According to PBEsol, full-Heusler TaFe2Al (Fm-3m) (remark: doubtful) has a frequency of the lowest Γ-point optical mode (negative values denote imaginary frequencies) of 215.4 cm^-1. At the PBEsol level, Li₂CrO₄ (Cmcm, #63) shows a transverse wave speed cT in a polycrystalline solid of 3.041 km s⁻¹ and a Debye temperature ΘD from the average sound velocity of 459.1 K. According to EAM (force field), Pt₂CuAl (P4/mmm, #123) (remark: doubtful: it relaxed to a cell whose proportions differ from the given one's by over 8%) has a volume of 14.0 A^3/atom. At the PBEsol level, AlBNP (P3m1, #156) (remark: doubtful) shows a static relative permittivity of 10.4. According to PBEsol, hexagonal InN ((0001)-plane biaxial strain: +1.5%) has an out-of-plane strain ε⊥ for the (0001) orientation of -1.214 %. According to PBEsol, AsGaSb2N4 (Pm) (on the lattice of AsGaAl2N4) has a mean nearest-neighbour (NN) spacing of 1.882 Å and a ⟨d⟩ from the Sb site to its 4 NNs of 2.093 Å. At the PBE level, RhCu₂Al₆ (C2/m, #12) (at 15 GPa) shows a volume of 14.8 A^3/atom. According to PBEsol, IrPdNi₂Si₂Ge₂ (Pm, #6) has a volume of 13.8 A^3/atom. At the TPSS level, ordered MnTe₀.₅Se₀.₅ (P3m1, #156) (magnetic ordering: ferromagnetic) (remark: doubtful) shows a DOS near EF (about ±0.4 eV) of 0.313 states/eV per atom and a spin polarization near EF of -34.72 %. According to rev-vdW-DF2, Si3C2Ge (P3m1) (at 4.5 GPa) has a volume change of -4.827 %. According to r²SCAN, CsAsTe2 (P4/mbm) has a volume of 39.2 A^3/atom. At the r²SCAN level, AuAg₉In₂ (Cmmm, #65) (uniaxial strain ∥ [100]: -1.6%) shows a maximum distance from In to its first-shell neighbors of 3.011 Å and an average transverse strain of 0.499 %. According to PBE+U, Ni₃Bi₄O₆F₆ (I4̄3m, #217) has an enthalpy of formation of -2.00 eV/atom. At the PBE level, ordered InP₀.₂₅As₀.₇₅ (Amm2, #38) shows a frequency of the lowest Γ-point optical mode (negative values denote imaginary frequencies) of 44.29 cm^-1. At the HSE06 level, ordered BaZr₀.₅Ti₀.₅O₃ (Pmm2, #25) shows a calculated Eg^dir of 4.278 eV. At the r2SCAN+SOC level, AuGa₃ (Fm3̄m, #225) shows a DOS near EF (about ±0.2 eV) of 0.302 states/eV per atom and an average electron speed at the Fermi level of 11.19 10⁵ m/s. According to PBE+D3(BJ), W3MoS3Se5 (Cm) (+0.8% biaxial strain in the (100) plane) has a lattice parameter along the a axis of 25.66 Å, a lattice constant b of 3.256 Å, a unit-cell edge length c of 5.639 Å, a ρ of 8.224 g cm⁻³, a mean nearest-neighbour (NN) spacing of 2.465 Å and a minimum first-shell distance around S of 2.412 Å. At the LDA level, MgLi₂ (Fd3̄m, #227) ((001)-plane biaxial strain: +1%) shows a frequency of the lowest Γ-point optical mode (negative values denote imaginary frequencies) of 76.60 cm^-1. At the r²SCAN level, CuPt-ordered GaAs₀.₅Sb₀.₅ (remark: doubtful: it includes the strain energy of another functional's geometry) shows an enthalpy of formation of -0.30 eV/atom. According to PBE, PtSi (Pm-3m) has a volume of 14.6 A^3/atom. As measured, PtSi (Pnma) has a volume of 14.95 Å³/atom (diffraction). At the PBEsol level, wurtzite AlP (P6₃mc, #186) (lattice parameters set to GaP values) shows a hole effective mass mh* harmonically averaged over directions of 0.439 m_e. At the PBE level, Nb₃CN₂ (R32, #155) shows a volume of 11.1 A^3/atom. According to PBE+U, Eu₂Ni₂Ga (Pbam, #55) has a magnetic moment per atom of 2.82 Bohr magnetons per atom. At the MACE-MPA-0 (machine-learned potential) level, La₂TiCoO₆ (Fm3̄m, #225) (at 16 GPa) shows a volume of 11.4 A^3/atom. According to PET-OMat-S (machine-learned potential), LuTbTe₂ (R3̄m, #166) has an enthalpy of formation of -1.21 eV/atom. According to PBE, KLaTi2O6 (Pmm2) has an effective mass of electrons of 0.59 m_e. At the PET-OMAD-S (machine-learned potential) level, CuPt-ordered InAlP2 (R3m) shows a volume of 22.8 A^3/atom. At the GFN1-xTB (tight binding) level, Al₆P₅As (P3m1, #156) (at 2 GPa) shows a volume of 20.9 A^3/atom. According to GW (G0W0@PBE), rock-salt AgCl has a calculated E_gap of 2.06 eV. In the lab, it shows a band gap of 3.2 eV (rock-salt, 300 K, indirect). At the PBE level, SnCO4 (I-4) shows an enthalpy of formation of -1.20 eV/atom. At the SevenNet-0 (machine-learned potential) level, K₄HF₃ (P4/mmm, #123) shows a bulk modulus of 23 GPa. At the LDA level, TiMo (Cmmm, #65) (+3% axial strain along [001] at fixed cross-section) shows a mean nearest-neighbour (NN) spacing of 2.663 Å, a minimum first-shell distance around Ti of 2.663 Å and a maximum distance from Ti to its first-shell neighbors of 3.159 Å.